geikielite (MgTiO3) (R-3), Ta at the Mg position, 1 in 14 by DFT-HSE06 => calculated largest gap near EF 3.572 eV, calculated gap between the highest occupied and lowest unoccupied levels 1.451 eV, total magnetic moment per cell 3 Bohr magnetons, largest on-site spin moment 0.610 Bohr magnetons; vs experiment: undoped MgTiO3 (geikielite, R-3): band gap 3.7 eV
Sr3As2 (P-3m1), Ge at the As position, 1 in 12 by B3PW91 (remark: doubtful) => calculated largest gap near EF 0.730 eV, calculated gap between the highest occupied and lowest unoccupied levels 0.730 eV
In4GaPAs4 (Cm), Sb at the As position (site 4 of 4), 25% Sb by r²SCANh+SOC => calculated largest gap near EF 0.492 eV, calculated gap between the highest occupied and lowest unoccupied levels 0.492 eV
MgPb3SnS5 (Cm) by DFT-HSE06 => calculated largest gap near EF 0.893 eV, calculated gap between the highest occupied and lowest unoccupied levels 0.893 eV
SiGe3C4 (Cm), neutral C vacancy (site 4 of 4), 32-atom cell by HSE06@PBE => calculated largest gap near EF 0.565 eV, calculated gap between the highest occupied and lowest unoccupied levels 0.348 eV
Ca2Ta2O7 (Fd-3m) by DFT-HSE06 => calculated largest gap near EF 3.847 eV, calculated gap between the highest occupied and lowest unoccupied levels 3.847 eV
PNO (Cc), As at the N position, 6.25% As by DFT-HSE06 => calculated largest gap near EF 4.631 eV, calculated gap between the highest occupied and lowest unoccupied levels 4.631 eV
Ge6SSe4Te (P1) by DFT-HSE06 => calculated largest gap near EF 0.490 eV, calculated gap between the highest occupied and lowest unoccupied levels 0.490 eV
Sr2Ag2ZrS5 (C2/m), neutral antisite Zr on the Sr sublattice, 30-atom cell by GW (G0W0 from r²SCAN) (remark: doubtful) => calculated largest gap near EF 0.914 eV
Tl3FeCl5 (Fmmm), neutral Tl-site vacancy (14-fold site), 36-atom cell by HSE12s (remark: doubtful) => calculated largest gap near EF 3.321 eV
HfZrSSe3 (P3m1) by PBEsol0 => calculated largest gap near EF 1.583 eV, calculated gap between the highest occupied and lowest unoccupied levels 1.583 eV
In4Al3Sb7 (Imm2), Hg at the In position (site 2 of 2), 1 in 8 by DFT-HSE06 => calculated largest gap near EF 0.656 eV, calculated gap between the highest occupied and lowest unoccupied levels 0.000 eV
GaAlS3 (Pnma) by r²SCANh => calculated largest gap near EF 3.855 eV, calculated gap between the highest occupied and lowest unoccupied levels 3.855 eV
Li3TaO4 (P2/c), neutral Li vacancy (site 6 of 6), 48-atom cell by DD-RSH-CAM => calculated largest gap near EF 5.441 eV, calculated gap between the highest occupied and lowest unoccupied levels 1.250 eV, total magnetic moment per cell 1 Bohr magnetons, largest on-site spin moment 0.415 Bohr magnetons; vs experiment: undoped Li3TaO4 (alloy, Fm-3m): band gap 4.65 eV
Sr4HfO6 (R-3c), neutral Sr-site vacancy (8-fold site), 44-atom cell by AM05 => calculated largest gap near EF 3.734 eV, calculated gap between the highest occupied and lowest unoccupied levels 0.000 eV
Mg3Pb4S7 (R-3m) by DFT-r2SCAN => calculated largest gap near EF 0.273 eV, calculated gap between the highest occupied and lowest unoccupied levels 0.273 eV